DFT results

Formula & Space group & observed & Method & Remark & Result \\
\hline
monoclinic MnSrCl$_4$ & P2/c, no. 13 & - & r2SCAN+U & - & max. atomic moment 4.46 μB; saturation magnetisation μ_0M_s 0.00 T; energy advantage of parallel spin alignment over the best alternative arrangement -2 meV per magnetic atom \\
monoclinic Eu$_2$CN$_2$Cl$_2$ & C2/m, no. 12 & - & DFT (PBE) & - & max. atomic moment 6.74 μB; saturation magnetisation μ_0M_s 1.11 T; energy advantage of parallel spin alignment over the best alternative arrangement 1 meV per magnetic atom \\
CsNiCl3 & Pm-3m & CsNiCl3 (P63/mmc): ordered moment = 0.9 μB (for Ni, neutron diffraction) & r2SCAN+U+rVV10 & - & max. atomic moment 1.66 μB; saturation magnetisation μ_0M_s 0.00 T; energy advantage of parallel spin alignment over the best alternative arrangement -117 meV per magnetic atom \\
tetragonal Co$_5$MnTa$_2$B$_2$ & P4/mbm, no. 127 & - & DFT (PBE) & - & max. atomic moment 3.02 μB; saturation magnetisation μ_0M_s 0.49 T; abs(P(E$_F$)) 1 %; energy advantage of parallel spin alignment over the best alternative arrangement 30 meV per magnetic atom \\
CaCu5-type Fe$_5$Y & - & - & DFT (r2SCAN) & - & max. atomic moment 2.78 μB; saturation magnetisation μ_0M_s 1.58 T; abs(P(E$_F$)) 65 %; energy advantage of parallel spin alignment over the best alternative arrangement 163 meV per magnetic atom \\
CsV2NSe2 & P4/mmm & - & r2SCAN+rVV10 & - & max. atomic moment 1.27 μB; saturation magnetisation μ_0M_s 0.00 T; abs(P(E$_F$)) 0.0 %; energy advantage of parallel spin alignment over the best alternative arrangement -24 meV per magnetic atom \\
triclinic Ti$_7$Mn$_5$O$_{16}$ & P$\bar{1}$, no. 2 & - & r2SCAN+U & - & max. atomic moment 4.21 μB; saturation magnetisation μ_0M_s 0.32 T; energy advantage of parallel spin alignment over the best alternative arrangement -27 meV per magnetic atom \\
tetragonal CoNiK$_2$F$_6$ & P4/mmm, no. 123 & - & DFT (PBE) & - & max. atomic moment 2.48 μB; saturation magnetisation μ_0M_s 0.00 T; energy advantage of parallel spin alignment over the best alternative arrangement -139 meV per magnetic atom \\
tetragonal FeCs$_3$Cl$_4$F$_2$ & P4/mmm, no. 123 & - & r2SCAN+U+rVV10 & - & max. atomic moment 4.04 μB; saturation magnetisation μ_0M_s 0.00 T \\
RbFe2Cl2F5 & I4/mmm & - & r2SCAN+rVV10 & - & max. atomic moment 3.86 μB; saturation magnetisation μ_0M_s 0.00 T; energy advantage of parallel spin alignment over the best alternative arrangement -121 meV per magnetic atom \\
monoclinic ferrous titanate (FeTiO$_3$) & Cc, no. 9 & FeTiO3 (ilmenite, R-3): ordered moment = 4 μB (for Fe) & r2SCANh & - & max. atomic moment 3.42 μB; saturation magnetisation μ_0M_s 0.00 T; energy advantage of parallel spin alignment over the best alternative arrangement -29 meV per magnetic atom \\
monoclinic VCoLiSiO$_6$ & C2, no. 5 & - & r2SCAN+U & the magnetic order is undecided & max. atomic moment 2.61 μB; saturation magnetisation μ_0M_s 0.31 T; energy advantage of parallel spin alignment over the best alternative arrangement 0.0 meV per magnetic atom \\
NiHAsO4·H2O & Cmc21 & - & r2SCAN+U & - & max. atomic moment 1.72 μB; saturation magnetisation μ_0M_s 0.00 T; energy advantage of parallel spin alignment over the best alternative arrangement -8 meV per magnetic atom \\
tetragonal calcium superoxide (Ca(O$_2$)$_2$) & I4/mmm, no. 139 & - & DFT (r2SCAN) & - & max. atomic moment 0.34 μB; saturation magnetisation μ_0M_s 0.36 T; abs(P(E$_F$)) 100 %; energy advantage of parallel spin alignment over the best alternative arrangement 8 meV per magnetic atom \\
cubic CdNi$_4$Ho & F$\bar{4}$3m, no. 216 & - & DFT (r2SCAN) & 4f moments left out & max. atomic moment 0.22 μB; saturation magnetisation μ_0M_s 0.10 T; abs(P(E$_F$)) 30 %; energy advantage of parallel spin alignment over the best alternative arrangement 6 meV per magnetic atom \\
tetragonal ferric oxychloride (FeOCl) & I4$_1$md, no. 109 & - & r2SCAN+U & - & max. atomic moment 3.80 μB; saturation magnetisation μ_0M_s 0.00 T; energy advantage of parallel spin alignment over the best alternative arrangement -104.7 meV per magnetic atom \\
NiCrF6 & R-3 & - & r2SCAN+U & - & max. atomic moment 1.77 μB; saturation magnetisation μ_0M_s 0.00 T; energy advantage of parallel spin alignment over the best alternative arrangement -14.8 meV per magnetic atom \\
Mn4NBr5 & I41/a & - & r2SCAN+U+rVV10 & - & max. atomic moment 3.89 μB; saturation magnetisation μ_0M_s 0.00 T; energy advantage of parallel spin alignment over the best alternative arrangement -122 meV per magnetic atom \\
monoclinic NpSrF$_5$ & Cc, no. 9 & - & DFT (r2SCAN) & the magnetic order is undecided & max. atomic moment 3.55 μB; saturation magnetisation μ_0M_s 0.49 T; energy advantage of parallel spin alignment over the best alternative arrangement 0.0 meV per magnetic atom \\
MgCd2MnTe4 & Pmn21 & - & r2SCAN+rVV10 & - & max. atomic moment 4.39 μB; saturation magnetisation μ_0M_s 0.00 T; energy advantage of parallel spin alignment over the best alternative arrangement -4 meV per magnetic atom \\
monoclinic NiZnLa$_2$O$_5$ & P2/m, no. 10 & - & r2SCAN+U & - & max. atomic moment 1.59 μB; saturation magnetisation μ_0M_s 0.00 T; energy advantage of parallel spin alignment over the best alternative arrangement -61 meV per magnetic atom \\
tetragonal UGeTe & I4/mmm, no. 139 & ordered moment = 1.5 μB (for U, 4 K, neutron powder diffraction) & r2SCAN+rVV10 & - & max. atomic moment 2.21 μB; saturation magnetisation μ_0M_s 0.00 T; abs(P(E$_F$)) 0.0 %; energy advantage of parallel spin alignment over the best alternative arrangement -8 meV per magnetic atom \\
Ni(NH3)2Cl2 & Imm2 & - & r2SCAN+rVV10 & - & max. atomic moment 1.50 μB; saturation magnetisation μ_0M_s 0.00 T; energy advantage of parallel spin alignment over the best alternative arrangement -161.9 meV per magnetic atom \\
MnS & P63/mmc & MnS (α, Fm-3m): ordered moment = 5 μB (for Mn, low temperature, neutron diffraction) & DFT (r2SCAN) & - & max. atomic moment 4.24 μB; saturation magnetisation μ_0M_s 0.00 T; energy advantage of parallel spin alignment over the best alternative arrangement -220.9 meV per magnetic atom \\